Simulation summary

crystal; symmetry; theory; V/N [A^3/atom]; measured
D022 HfGa3; I4/mmm; r²SCAN; 17; volume 17.01 Å³/atom (diffraction)